Cr1 Fe1 Ir2 in Pmm2, no. 25 by r2SCAN -> average volume per atom 13.3 Å^3/atom
Fe4 Sb12 Sn1 in Im-3, no. 204 by r2SCAN -> average volume per atom 23.2 Å^3/atom
Ca1 Cu5 Ga7 in Imm2, no. 44 by r2SCAN -> average volume per atom 14.8 Å^3/atom
CaNi2O(PO4)2 in Pnma by r²SCAN+U -> average volume per atom 11.3 Å^3/atom
Ba2 Re6 S11 in R-3c, no. 167 by r2SCAN -> average volume per atom 20.9 Å^3/atom; vs experimental value: volume 20.44 Å³/atom (diffraction)
Au1 In2 Pt1 in P-3m1, no. 164 by r2SCAN -> average volume per atom 21.4 Å^3/atom
NdRh3Si2 in Imma by r2SCAN -> average volume per atom 16.1 Å^3/atom
P2 Pt1 Ti2 in P63/mmc, no. 194 by r2SCAN -> average volume per atom 15.8 Å^3/atom
VCoRuSn in F-43m by r2SCAN -> average volume per atom 14.3 Å^3/atom
Ga2 Mg1 Y1 in P4/mmm, no. 123 by r2SCAN -> average volume per atom 20.2 Å^3/atom
Al2 Sc9 Zr1 in P4/mmm, no. 123 by r2SCAN -> average volume per atom 22.7 Å^3/atom
Cu1 Rh1 Sr2 in Amm2, no. 38 by r2SCAN -> average volume per atom 26.8 Å^3/atom
Dy1 Ho2 K3 O6 in C2/m, no. 12 by r2SCAN -> average volume per atom 15.8 Å^3/atom
Al1 Sn1 Y1 in I41md, no. 109 by r2SCAN -> average volume per atom 24.4 Å^3/atom
Li2ZrGeTe4 in P2/m by r²SCAN+rVV10 -> average volume per atom 25.9 Å^3/atom
Au1 Cu2 Sc6 in Immm, no. 71 by r2SCAN -> average volume per atom 20.1 Å^3/atom
BaNi4Si12 in Im-3 by r2SCAN -> average volume per atom 15.9 Å^3/atom
At2 Ho2 Si1 in R-3m, no. 166 by r²SCAN+rVV10 -> average volume per atom 33.0 Å^3/atom
MnV(PO4)2 in P1 by r²SCAN+U -> average volume per atom 12.2 Å^3/atom
Ba3 Mg1 Sr1 in Pm-3m, no. 221 by r2SCAN -> average volume per atom 53.6 Å^3/atom
C1 Ir1 La2 Pt1 in P4/mmm, no. 123 by r2SCAN -> average volume per atom 21.7 Å^3/atom
Ga1 Ir4 La2 Si3 in P-4m2, no. 115 by r2SCAN -> average volume per atom 17.8 Å^3/atom
Ac1 N4 Pa1 Sr2 in P2/m, no. 10 by r2SCAN -> average volume per atom 18.4 Å^3/atom
Cu1 Hf1 S4 Zr1 in Imma, no. 74 by r2SCAN -> average volume per atom 19.9 Å^3/atom